{"formula": "AlAs", "case": "uniaxial [001] strain of +4.5%", "xc": "LAK", "volume [Å3/atom]": 24.0, "measured": "unstrained AlAs (F-43m): volume 22.67 Å³/atom (diffraction)"}